| Crystal | Space group | System | Theory | Result | experiment |
|---|---|---|---|---|---|
| C4CuIrRb4 | P-3m1 | - | MACE-MPA-0 (machine-learned potential) | formation enthalpy 0.10 eV atom⁻¹ | - |
| BSb | - | thin (110)-oriented layer, about 8 Å thick, with P for the outermost Sb | r2SCAN | CBM depth below vacuum 4.70 eV | - |
| NbO5V | Cm | (010)-oriented surface, 9.2 Å film | r2SCAN | ionization potential 7.01 eV | - |
| chalcopyrite Sb2SnZn | - | (110)-oriented surface, 9.0 Å film | HSE06 | calculated energy gap 0.60 eV | bulk Sb2SnZn (I-42d): band gap = 0.4 eV |